Computed values

When a 2D sheet of Hf2Zr2Te3S2Se3 is calculated with DFT-HSE06 (remark: doubtful: the step to a band edge, which was taken from another method's bands, may not hold here), the calculated band gap is 0.00 eV.
We ran PBE0@PBE on Bi2CdS4 (space group I-42d) and found that its calculated band gap is 2.11 eV.
We ran DFT (LDA) on PbCaTi2O6 (space group I-42m) and found that its calculated band gap is 1.86 eV.
When a (10-10)-oriented slab of NbN (thickness ≈ 8 Å, In substituted for the outermost Nb) is calculated with r2SCAN+SOC, the calculated band gap is 0.00 eV.
We ran r2SCAN+D3(BJ)-ATM on the (110) surface of C (space group Fd-3m) (8.8 Å film, hydrogen-capped) and found that its calculated band gap is 2.50 eV. Experimentally, bulk C (diamond, Fd-3m) has a band gap of 5.4 eV (0 K).
We ran DFT (LDA) on the (010) surface of Hf2TiCN2 (space group Imm2) (9.0 Å film) and found that its calculated band gap is 0.00 eV.
We ran HSE06@PBE on a 2D sheet of HfSSe (space group P2/m) (2 layers thick) and found that its calculated band gap is 1.30 eV.
We ran DFT (LDA) on a (101)-oriented slab of Hf2Si (thickness ≈ 10 Å, Ga substituted for the outermost Si) and found that its calculated band gap is 0.00 eV.
We ran DFT-PBEsol on a (11-20)-oriented Ba2Li2CS surface (space group P-6m2) (6.2 Å slab) and found that its calculated band gap is 0.28 eV.
We ran DFT-PBEsol on the (11-20) surface of MgCdTe2 (space group R3m) (7.0 Å film) and found that its calculated band gap is 2.00 eV.
We ran PBE+D3(BJ) on a (11-20)-oriented Si2GeSn surface (space group R3m) (6.2 Å thick hydrogen-passivated film) and found that its calculated band gap is 1.50 eV.
When the (100) surface of ZrTiO4 (space group Pmma) (7.8 Å film) is calculated with DFT-HSE06, the calculated band gap is 3.99 eV. As measured, bulk ZrTiO4 (alloy, Pbcn) has a band gap of 3.65 eV (diffuse reflectance at room temperature).